Calculated properties

4H-germanium by SevenNet-0 (machine-learned potential) -> average volume per atom 23.8 Å3/atom [observed: Ge (Fd-3m): volume = 22.64 Å³/atom (298 K, diffraction)]
Ga3AlN2P2 (Cmm2) by PET-MAD-S 1.6 (machine-learned potential) -> E_f -0.48 eV atom⁻¹
AuBiOSe (R3m) by MACE-MPA-0 (machine-learned potential) -> E_f -0.34 eV atom⁻¹
MoP (P-6m2) by PBEsol (remark: without LO-TO splitting) -> highest phonon wavenumber at q = 0 (without LO–TO splitting) 412 cm⁻¹ [observed: highest zone-centre phonon = 409 cm⁻¹ (single crystal, Raman at room temperature)]
Ba2MnReSb4 (I-4m2) by PBE -> a 4.338 Å, c-axis lattice parameter 24.99 Å, density ρ 7.083 g/cm^3, mean distance to the closest neighbouring atom 3.002 Å, shortest Re–neighbor distance in the first coordination shell 2.691 Å, maximum first-shell bond length around rhenium 2.691 Å
BaAl2HfO6 (P4/mmm), at p = 20 GPa by PBEsol (remark: without LO-TO splitting) -> highest phonon wavenumber at q = 0 (without LO–TO splitting) 943 cm⁻¹
germanium antimonide (GeSb) (F-43m) by MACE-MPA-0 (machine-learned potential) -> energy relative to the rock-salt phase 121.0 meV/atom
CdSbS2Br (C2/m) by r2SCAN+D3(BJ) (remark: doubtful: it includes the strain energy of another functional's geometry) -> E_f -0.73 eV atom⁻¹
Rb2AgInCl6 double perovskite (Fm-3m), on the lattice of Cs2AgInCl6 by PBEsol -> mean distance to the closest neighbouring atom 2.773 Å, mean distance d_avg of the 12 nearest atoms from the Rb site 3.671 Å
ordered Cd0.5Zn0.5WO4 (P2) by PBEsol -> average volume per atom 11.8 Å3/atom
TaNbO5 (Pmn21), +2.4% biaxial strain parallel to (001), zero out-of-plane strain by PET-MAD-S 1.6 (machine-learned potential) -> elastic strain energy 15.91 meV/atom, average in-plane normal stress (+ tensile, − compressive) 7.012 GPa
Ca2MgNiO6 (P4/mmm) by PET-OMat-S (machine-learned potential) -> Voigt–Reuss–Hill shear modulus 19.57 GPa, E_Hill 55.24 GPa, C11 201.0 GPa, C12 59.51 GPa, C13 53.92 GPa, C33 198.3 GPa
Lu3Fe6Ni2Tl (P63/mmc) by PBE -> total magnetic moment per atom 1.06 μB per atom
ordered InP0.6As0.4 (Cm), -1.5% [001] uniaxial strain, lateral dimensions fixed by PBE (remark: doubtful: the gap is so narrow that the bands may be crossed or inverted) -> theoretical band gap E_g 0.07 eV [observed: InP0.6As0.4 (alloy, F-43m): band gap = 0.93 eV (film, 4 K, photoluminescence)]
CdMg6Se2Te5 (R3m) by PBE -> E_f -0.90 eV atom⁻¹
MgCdZnO3 (P3m1) by PBE0 -> theoretical direct gap E_g,dir 2.700 eV
Ta5Cr3Al2C6 (P3m1) by PBE (remark: doubtful) -> total magnetic moment per atom 0.31 μB per atom
Cs2RbInF6 (Fm-3m) by PBEsol -> directional harmonic mean hole mass ⟨1/m_h*⟩⁻¹ 1.778 mₑ
Nb3RuCN2 (I4mm), at p = 6 GPa by r2SCAN -> density of states N(E) averaged over approximately E_F ± 0.2 eV 0.517 states/eV per atom
LaYO3 (P-3m1), +2.4% biaxial strain in the (0001) plane by LDA -> lattice strain Δd/d_0 of the (0001) planes -3.451 %
ordered K0.5Li0.5Ta0.5Nb0.5O3 (R3) by MACE-MPA-0 (machine-learned potential) -> average volume per atom 13.2 Å3/atom
tungsten(IV) sulfide (WS2), free-standing 2D crystal by PET-MAD-S 1.6+D3(BJ) (machine-learned potential) -> average in-plane Young's modulus Y_2D 140.9 N/m
Na3Mn6O13 (C2/m) by r2SCAN -> largest atomic spin magnetic moment 3.160 Bohr magnetons
diantimony tritelluride (Sb2Te3) (R-3m), biaxially strained by +3% in the (0001) plane by PBE+D3(BJ) (remark: without LO-TO splitting) -> highest phonon wavenumber at q = 0 (without LO–TO splitting) 157 cm⁻¹ [observed: unstrained Sb2Te3 (rhombohedral, R-3m): highest zone-centre phonon = 165 cm⁻¹ (Raman spectroscopy)]